First-principles data

DFT (LDA) run on Fe2BaSi2 (No. 139), (101) facet, 15.2 Å thick film finished: N(E) within ~0.2 eV of EF = 0.927 states/eV per atom, spin polarisation near the Fermi level = -35.05 %, largest on-site spin moment = 1.944 Bohr magnetons
DFT-PBEsol run on BiIn5 (No. 155), neutral O interstitial, 24-atom supercell (remark: doubtful: the cells may differ in a second way, such as a distortion that only some of them made, so their differences needn't come from the stated change) finished: N(E) within ~0.4 eV of EF = 0.466 states/eV per atom
DFT-r2SCAN run on Y2CuSe (P21/m), neutral Y vacancy (7-fold site), 32-atom cell finished: average outward breathing displacement of the defect's nearest neighbours = -0.014 Å, maximum host-atom displacement = 0.180 Å
DFT-r2SCAN run on AlZn2AgO4 (No. 121), N dopant on an O site, sublattice concentration 1/20 finished: lattice parameter a = 4.813 Å, lattice constant c = 8.376 Å, average nearest-neighbor distance at the 3-coordinate dopant site = 1.923 Å, lattice volume change on a per-atom basis = 0.092 %
DFT-PBEsol run on SmC3O6H3 (No. 160), neutral Li interstitial, 26-atom supercell finished: maximum host-atom displacement = 2.094 Å
DFT-r2SCAN run on Ti3Si5C8 (Cm), P substituting for Si (site 5 of 5), 1 in 10 finished: lattice parameter a = 21.06 Å, unit-cell parameter b = 3.150 Å, lattice constant c = 5.627 Å, average nearest-neighbor distance at the 4-coordinate dopant site = 1.813 Å, lattice volume change on a per-atom basis = -0.561 %
DFT-PBEsol run on L12 TaCo3 (Pm-3m), Pd substituting for Ta, 1 in 8 finished: lattice parameter a = 3.598 Å, average nearest-neighbor distance at the 12-coordinate dopant site = 2.521 Å, lattice volume change on a per-atom basis = 0.737 %
rev-vdW-DF2 run on Zn2Pb3S5 (No. 12) finished: direction-averaged hole mass mh (harmonic mean) = 0.307 m_e
DFT-r2SCAN run on TiZr2Te6, neutral missing Te atom (next to 2 Ti and 1 Zr) in a sheet, 27-atom supercell finished: N(E) within ~0.4 eV of EF = 0.465 states/eV per atom
DFT (LDA) run on Ir6Hf3Sc2Y (No. 71) (remark: doubtful: it includes the strain energy of another functional's geometry) finished: mixing enthalpy with respect to I4/mmm ScHfIr2 and I4/mmm YHfIr2 = 4.606 meV atom⁻¹
DFT-HSE06 run on RhSc3 (No. 62), Lu dopant on a Sc site (12-fold site), sublattice concentration 1/24 finished: N(E) within ~0.4 eV of EF = 0.609 states/eV per atom
DFT-r2SCAN run on MgCaGe (No. 62), (001) facet, 16.6 Å thick film finished: VBM depth below vacuum = 2.56 eV
DFT (LDA) run on FeAl6 (Cmcm), Ni substituting for Al (site 3 of 3), 1 in 24 finished: N(E) within ~0.4 eV of EF = 0.325 states/eV per atom
DFT-PBEsol run on GaPd2Sr2 (No. 43), (100) facet, 7.6 Å thick film finished: average distance from each atom to its closest neighbor = 2.714 Å, distance between the top and bottom atomic planes of the slab = 7.019 Å, shortest interatomic distance = 2.472 Å
DFT-HSE06 run on Hf5Ru4In (P4/mmm), (110) surface, 9.0 Å film finished: N(E) within ~0.2 eV of EF = 0.467 states/eV per atom
DFT-PBEsol run on NiPtNb2 (No. 123), neutral missing Pt atom, 32-atom simulation cell, with respect to the elemental phases finished: defect formation energy = 3.75 eV
MS-PBEl run on AuSn3Sb (P1) finished: N(E) within ~0.4 eV of EF = 0.439 states/eV per atom
MACE-MPA-0 (machine-learned potential) run on V4Mn7TiZr4 (No. 107) finished: modulus of rigidity (Hill average) = 40.01 GPa, Young's modulus (Voigt–Reuss–Hill average) = 108.2 GPa, highest Γ-point phonon frequency of the simulation cell = 234.9 1/cm, mixing enthalpy with respect to P4/mmm ZrTi2V and P4/mmm ZrMn2V = 24.09 meV atom⁻¹, isotropic Poisson ratio (VRH) = 0.353, longitudinal wave velocity of the polycrystalline aggregate = 4.934 km/s
DFT-r2SCAN run on rhombohedral AlLaO3 (No. 167), Sc dopant on a La site, sublattice concentration 1/8 finished: calculated largest spacing between adjacent energy levels near the Fermi level = 4.263 eV, calculated HOMO-LUMO energy gap ΔEHL = 4.263 eV; vs measured: undoped AlLaO3 (R-3c): band gap = 5.6 eV (single crystal, optical measurement)
PBEsol+D3 run on AsSeCl (No. 12), isolated sheet, layer count 1 (remark: doubtful) finished: electron effective mass m* = 0.26 m_e
DFT-r2SCAN run on GaCu4Pt (No. 164), (10-10) facet, 7.2 Å thick film finished: average distance from each atom to its closest neighbor = 2.476 Å, distance between the top and bottom atomic planes of the slab = 5.187 Å, shortest interatomic distance = 2.449 Å
r2SCAN+SOC run on PbSrSe2 (No. 123), (110) facet, 12.3 Å thick film (remark: doubtful: it includes the strain energy of another functional's geometry) finished: surface energy per unit area = 0.22 J/m^2
DFT-PBEsol run on Au2MnMg (No. 123), Re dopant on a Mn site, sublattice concentration 1/8 (remark: doubtful) finished: substitution energy = 2.18 eV
DFT-HSE06 run on Ag2BeSiSe4 (No. 82), Br dopant on a Se site, sublattice concentration 1/16 finished: calculated largest spacing between adjacent energy levels near the Fermi level = 1.154 eV, calculated HOMO-LUMO energy gap ΔEHL = 1.154 eV, net spin magnetization integrated over the cell = 1 Bohr magnetons, largest on-site spin moment = 0.295 Bohr magnetons